How well do first-principles methods describe FeN (P63/mmc)?

### Lattice constant c
| source | value | notes |
|---|---|---|
| expt. | 5.015 Å | NiAs type, idealized composition, at 0.1 MPa after high-pressure synthesis, synchrotron X-ray diffraction |
| expt. | 4.428 Å | diffraction |
| DFT (PBE) | 4.995 Å | calculated |

### Volume
| source | value | notes |
|---|---|---|
| expt. | 7.29 Å³/atom | diffraction |
| PET-OMat-S (machine-learned potential) | 8.029 Å³/atom | calculated |
| DFT (PBE) | 8.083 Å³/atom | calculated |

### Lattice constant a
| source | value | notes |
|---|---|---|
| expt. | 2.8 Å | NiAs type, idealized composition, at 0.1 MPa after high-pressure synthesis, synchrotron X-ray diffraction |
| expt. | 2.757 Å | diffraction |
| DFT (PBE) | 2.734 Å | calculated |